Calculated properties

Formula & Symmetry & Case & Functional & Remark & Result & lab value \\
\hline
orthorhombic Cu5Ge2 & #63 & O in an interstitial position & r²SCAN & sensitive to the k-mesh, with the framework broken & binding energy of a single interstitial O atom 0.72 eV & - \\
ε-Cu15Si4 & - & - & r²SCAN & - & volume 11.7 Å³/atom & volume 11.99 Å³/atom (diffraction) \\
tetragonal YB2C2 & #127 & (112) face & r²SCAN & - & surface energy γ 1.88 J m⁻² & - \\
rhombohedral BiSc3B4O12 & #155 & - & r2SCAN+rVV10 & - & volume 10.9 Å³/atom & - \\
orthorhombic VCdO3 & #62 & - & r²SCAN & - & theoretical direct band gap 0.94 eV & - \\
CuAu-ordered GaAs0.5P0.5 & - & - & r²SCAN & - & shear modulus 53 GPa; E 130 GPa & - \\
cubic AgSc3N & #221 & neutral N-site vacancy, nitrogen-rich environment & r²SCAN & - & E_f 4.75 eV & - \\
monoclinic ordered Ba0.25Sr0.75ZrO3 & #6 & - & HSE06 & - & theoretical band-gap energy 5.15 eV & - \\
triclinic Al8Cu4Ag4OTe15 & #1 & - & HSEsol & - & total magnetic moment per atom 0.00 Bohr magnetons per atom & - \\
orthorhombic GaTi4N2 & #63 & - & r²SCAN & - & ρ 5.56 g/cm3; formation energy with respect to competing phases 31 meV per atom; cohesive energy of the solid 5.82 eV/atom; N(E_F) 0.43 per eV per atom & - \\
cubic Pd3CdO4 & #223 & - & r²SCAN & - & ρ 8.62 g/cm3; formation energy with respect to competing phases -1 meV per atom; cohesive energy of the solid 3.85 eV/atom; N(E_F) 0.14 per eV per atom & - \\
Ga4SnSb2Se & I-4 & - & HSE06 & - & theoretical band-gap energy 0.42 eV & - \\
rhombohedral Sb2AsSe2 & #166 & - & r2SCAN+D4 & - & volume 25.6 Å³/atom & - \\
tetragonal InAg2BSe4 & #82 & (102) face & r2SCAN+rVV10 & - & surface energy γ 0.46 J m⁻² & - \\
monoclinic AgH7C5O2 & #14 & - & r2SCAN+rVV10 & - & total magnetic moment per atom 0.00 Bohr magnetons per atom & - \\
rhombohedral Pd7Rh & #166 & - & r²SCAN & - & ρ 11.83 g/cm3; formation energy with respect to competing phases 19 meV per atom; cohesive energy of the solid 4.25 eV/atom; N(E_F) 1.24 per eV per atom & - \\
triclinic TaBiO4 & #2 & (010) face & r²SCAN & - & ionization energy 5.79 eV & - \\
orthorhombic Cd2GeO4 & #62 & (210) face & r²SCAN & - & ionization energy 7.19 eV & - \\
ScSbS3 & R3m & (0001) surface & r2SCAN+D4 & may be polar & surface energy γ 0.18 J m⁻² & - \\
monoclinic TiCrLi4O6 & #5 & - & r2SCAN+U & the magnetic order is undecided & total magnetic moment per atom 0.17 Bohr magnetons per atom & - \\
hexagonal Au2Sb3 & #194 & - & r2SCAN+D4 & - & volume 24.0 Å³/atom & - \\
rhombohedral Co3Mn4 & #148 & (11-20) face & r²SCAN & - & surface energy γ 2.49 J m⁻² & - \\
chalcopyrite SnMgP2 & - & put: Na, on: Mg, density: 19, kelvin: 700, level: hse06-edges & py-sc-fermi, on r2SCAN's energies with HSE06's band edges & - & log₁₀ of the hole density p (cm⁻³) at 700 K 10.9; E_F − E_V at 700 K 1.24 eV & - \\
hexagonal Sc2AsSe & #194 & - & r²SCAN & - & total magnetic moment per atom 0.00 Bohr magnetons per atom & - \\